| Compound | Symmetry | Case | Functional | Remark | Result | measured |
|---|---|---|---|---|---|---|
| GaPt₂Ti₂Sb | No. 122 | - | r²SCAN | - | unit-cell parameter a 6.087 Å; unit-cell parameter c 12.15 Å | - |
| Al₂Ir₂La | - | slab cut parallel to the (100) plane, thickness ≈ 8 Å, indices referred to the ordered cell, Ga substituted for the outermost Al | HSE | - | calculated bandgap energy 0.00 eV | - |
| InBi | P4/nmm | Re substituting for In, 6.25% Re | GGA-PBEsol | - | electronic DOS in a window of about ±0.4 eV centered on the Fermi energy 0.470 states/eV per atom | - |
| MoNbTa₃S₁₀ | No. 8 | Se on the S site (Se_S) (site 7 of 10), 1 out of 30 | HSE06+D3(BJ) | doubtful: the cells may differ in a second way, such as a distortion that only some of them made, so their differences needn't come from the stated change | electronic DOS in a window of about ±0.4 eV centered on the Fermi energy 0.406 states/eV per atom | - |
| AlNaP₂Se₆ | - | As on the P site (As_P) in a sheet, As doping level: 12.5% | MS0 | - | E_vac − E_VBM 6.48 eV | - |
| Heusler GaCo₂Fe | - | Be on the Fe site (Be_Fe), 1 out of 8 | r²SCAN | doubtful: it includes the strain energy of another functional's geometry | substitutional energy 0.99 eV | - |
| Ni2CuAl4 | Amm2 | (010) surface, 4.1 Å film | r²SCAN+rVV10 | - | electronic DOS in a window of about ±0.2 eV centered on the Fermi energy 0.598 states/eV per atom | - |
| (110) Pd₅RuGeSi₂ surface | No. 38 | 5.2 Å thin film | r²SCAN | - | electronic DOS in a window of about ±0.2 eV centered on the Fermi energy 0.444 states/eV per atom | - |
| CsGaP | Immm | Ge substituting for P, 1 in 10 | r²SCAN | - | substitutional energy 1.40 eV | - |
| Al₃Ga₂N₄P | No. 160 | As on the N site (As_N) (site 3 of 4), 1 out of 12 | HSE | - | electronic DOS in a window of about ±0.4 eV centered on the Fermi energy 0.034 states/eV per atom | - |
| Zr6RuSe2 | P-62m | - | GGA-PBEsol | - | ΔEf -0.78 eV/atom | - |
| (110) MnKRbF₆ surface | No. 216 | 5.9 Å thin film | HSE | - | net spin moment 0.33 μB/atom | - |
| wurtz-stannite CdCu₂SiS₄ | - | Fe on the Cu site (Fe_Cu), 1 out of 8 | r²SCAN | - | net magnetic moment of the simulation cell (spin only) 3 Bohr magnetons; maximum local spin moment 2.669 Bohr magnetons | - |
| Zn₆MgO₇ | No. 119 | Al on the Zn site (Al_Zn) (site 1 of 3), Al doping level: 8.33% | r²SCAN | - | unit-cell parameter a 3.227 Å; unit-cell parameter c 31.71 Å; average bond length at the dopant site (4 nearest neighbors) 1.792 Å; change in cell volume per atom -0.035 % | - |
| Ga₂AgLiS₄ | No. 121 | Sn on the Ga site (Sn_Ga), 1 out of 8 | DFT-LDA | doubtful | net magnetic moment of the simulation cell (spin only) 0.095 Bohr magnetons; maximum local spin moment 0.022 Bohr magnetons | - |
| Ti₂Si | No. 189 | - | GGA-PBEsol | - | electronic DOS in a window of about ±0.4 eV centered on the Fermi energy 0.712 states/eV per atom | - |
| (101̄0) β-Nb₂C surface | - | 20.2 Å thin film | r²SCAN | - | electronic DOS in a window of about ±0.2 eV centered on the Fermi energy 0.478 states/eV per atom | - |
| Mg2Au4CuSn | R-3m | neutral Au vacancy (14-fold site), 32-atom cell, from the pure elements | GGA-PBEsol | - | defect formation enthalpy ΔHf 0.29 eV | - |
| β-Cr2N | P-31m | - | MACE-MPA-0 (machine-learned potential) | - | mean atomic volume 9.3 Å³ per atom | volume = 9.97 Å³/atom (diffraction) |
| (010) GaIn₂Ba surface | No. 38 | 5.0 Å thin film | r²SCAN | - | surface formation energy 0.54 J/m2 | - |
| NpI3 | Cmcm | sheet, 1 layer | r²SCAN+D3(BJ) | - | maximum local spin moment 3.867 Bohr magnetons | - |
| Al₂Ru₃W | No. 123 | - | GGA-PBEsol | - | calculated bandgap energy 0.00 eV | - |
| VPd8 | I4/mmm | Zn substituting for Pd (next to 10 Pd and 2 V), 1 in 24 | HSE | - | electronic DOS in a window of about ±0.4 eV centered on the Fermi energy 0.545 states/eV per atom | - |
| (101̄0) AlCu₃ surface | No. 194 | 8.9 Å thin film | vdW-DF-C09 | - | calculated bandgap energy 0.00 eV | - |